Sr2ZnMoO6 [I4/m, #87]
functional: HSE06
volume per atom: 12.4 Å3/atom
measured: volume = 12.46 Å³/atom (diffraction)

WCoIr [Imm2]
functional: HSE06
remark: doubtful: it relaxed to a cell whose proportions differ from the given one's by over 8%; without LO-TO splitting
highest phonon wavenumber at q = 0 (without LO–TO splitting): 262 cm-1

TiMo2Ga9 [Fmmm, #69]
functional: HSE06
lowest optical phonon frequency at Γ (imaginary shown as negative): 78.54 cm-1

VRh [P2/m], +2% biaxial strain in the (001) plane, other dimensions held
functional: PBEsol
remark: without LO-TO splitting
highest phonon wavenumber at q = 0 (without LO–TO splitting): 280 cm-1